Compound & Space group & expt. & Theory & Result \\
\hline
eta-AuSn$_{4}$ & Ccce, No. 68 & AuSn4 (Aea2): volume 24.84 Å³/atom (diffraction) & PET-MAD (a learned potential that was trained on r2SCAN), at its own relaxed structure and not DFT's & volume per atom 25.6 A^3/atom \\
orthorhombic Ba2SiO4 & Pnma & formation enthalpy -2287.8 kJ/mol, or -3.3874 eV/atom (298 K) & optB88-vdW & formation enthalpy -3.26 eV/atom \\
Ba2 Ga1 Se4 & P2$_{1}$/c, No. 14 & - & optB88-vdW & volume per atom 30.8 A^3/atom \\
1T-NiTe2 & P-3m1 & formation enthalpy -21 kcal/mol (298 K) & rVV10 & formation enthalpy -0.17 eV/atom \\